When B-V2O5 (C2/c) (+4.5% biaxial strain in the (010) plane) is calculated with r²SCAN (remark: without LO-TO splitting), the highest-frequency Γ mode without LO–TO splitting is 955 cm^-1. Experiment gives unstrained V2O5 (layered V2O5 (PDF 41-1426), Pmmn) a highest zone-centre phonon of 996 cm⁻¹ (powder, operando Raman spectroscopy).
We ran GGA-PBEsol on Nb2Pd (C2/m) and found that its calculated energy gap is 0.00 eV.
We ran GGA-PBEsol on ZrNiAgAl (P-3m1) and found that its elastic stiffness constant C33 is 231.9 GPa, its elastic stiffness constant C44 is 56.02 GPa, its Poisson's ratio (Voigt–Reuss–Hill average) is 0.309, its longitudinal wave speed cL in a polycrystal is 5.504 km/s, its transverse wave speed cT in a polycrystalline solid is 2.893 km/s and its Debye temperature ΘD from the average sound velocity is 380.7 K.
When CGe5Si2 (Pmm2) is calculated with r²SCAN, the lowest optical phonon frequency at Γ (imaginary shown as negative) is 79.84 cm^-1.
We ran GGA-PBEsol on scandium gallium nitride (ScGaN2) (Amm2) and found that its E_form is -1.06 eV atom⁻¹.
We ran r²SCAN+rVV10 on intermetallic MgPd3Ni2 (P-3m1) and found that its volume per atom is 13.6 Å^3/atom.
When C2ClNO (P-1) is calculated with r²SCAN+D3(BJ), the cell length b is 6.692 Å, the crystal density is 1.720 g/cm^3, the average nearest-neighbour interatomic distance is 1.284 Å, the shortest Cl–X distance (X in the first shell) is 1.736 Å and the maximum distance from Cl to its first-shell neighbors is 1.736 Å.
When intermetallic Ti4PtAg (P4/mmm) is calculated with r²SCAN, the D(E) averaged from about 0.2 eV below to about 0.2 eV above EF is 0.547 states/eV per atom.
We ran r²SCAN on intermetallic TiCo2In (Fm-3m) (remark: doubtful) and found that its volume per atom is 13.8 Å^3/atom.
When CsTlCaBrI3 (Imm2) is calculated with HISS, the calculated Eg^dir is 4.535 eV.
We ran SG4 on RbNaSb2S4 (C2) and found that its volume per atom is 28.4 Å^3/atom.
When MgPb3S2Se2 (R-3m) is calculated with GGA-PBEsol, the E_form is -0.72 eV atom⁻¹.
When barium calcium beryllium antimonide (BaCaBeSb2) (Cmc21) is calculated with SevenNet-0 (machine-learned potential), the lowest optical phonon frequency at Γ (imaginary shown as negative) is 45.54 cm^-1.
We ran HSE on AuCNS (R3m) and found that its calculated energy gap is 2.19 eV.
We ran GGA-PBEsol on B19 MoIr (Pmma) (-2% uniaxial strain along [001]) (remark: without LO-TO splitting) and found that its highest-frequency Γ mode without LO–TO splitting is 241 cm^-1.
We ran HSE on Cs2O8IBr (I-4m2) (+0.5% biaxial strain in the (001) plane) and found that its calculated energy gap is 4.64 eV.
We ran GW (G0W0 from LDA) on rock-salt SrO (Fm-3m) and found that its calculated energy gap is 5.36 eV. In the lab, it shows a band gap of 5.7 eV.
We ran N12-SX on Ge3Si2C (I-4m2) (at 2.5 GPa) (remark: doubtful) and found that its calculated Eg^dir is 0.307 eV.
When SeO2 (C2/c) is calculated with r²SCAN+D3(BJ) (remark: doubtful: it relaxed to a cell whose proportions differ from the given one's by over 8%), the volume per atom is 14.9 Å^3/atom. In the lab, SeO2 (P42/mbc) shows a volume of 14.75 Å³/atom (286 K, diffraction).
We ran HSE on Ti3Ir2ZnGa2Al (Amm2) and found that its E_form is -0.70 eV atom⁻¹.
We ran PET-OMat-S (machine-learned potential) on cubic LuH2 (+1.5% shear strain between [001] and [110]) and found that its strain energy is 0.648 meV per atom and its shear component of the stress tensor is 1.255 GPa.
We ran HSE on intermetallic Pt2IrZn (Cmmm) and found that its E_form is -0.32 eV atom⁻¹.
When SnGeO4 (P-421m) is calculated with GGA-PBEsol (remark: without LO-TO splitting), the highest-frequency Γ mode without LO–TO splitting is 781 cm^-1.
We ran GGA-PBEsol on Sn2GeSi5 (P-42m) and found that its volume per atom is 23.6 Å^3/atom.
When AlB4N5 (R3m) is calculated with GGA-PBEsol, the bulk modulus is 323 GPa.
When pseudocubic Si3P4 (P-43m) is calculated with GGA-PBEsol, the lowest optical phonon frequency at Γ (imaginary shown as negative) is 142.5 cm^-1.
We ran r²SCAN+rVV10 on Y2CuZnP2O2 (P-4m2) (on the lattice of Y2CuZnAs2O2) and found that its calculated energy gap is 0.00 eV.
When WNi3 (I4/mmm) is calculated with PET-OMat-S (machine-learned potential), the E_form is -0.08 eV atom⁻¹.
When intermetallic Y2LuAuZn2 (P-3m1) is calculated with r²SCAN-L, the D(E) averaged from about 0.2 eV below to about 0.2 eV above EF is 0.689 states/eV per atom.
We ran r²SCAN on intermetallic Zn5Cu4 (I4/mmm) (on the lattice of Au5Cu4) (remark: without LO-TO splitting) and found that its highest-frequency Γ mode without LO–TO splitting is 139 cm^-1.
We ran HSE on FeAl (Cmcm) and found that its volume per atom is 13.6 Å^3/atom. As measured, FeAl (Pm-3m) has a volume of 12.32 Å³/atom (diffraction).
We ran r²SCAN on WRu (Cmmm) (on the lattice of TaRu) and found that its λ is 0.373 and its conduction-electron mean free path at 300 K is 9.605 nm.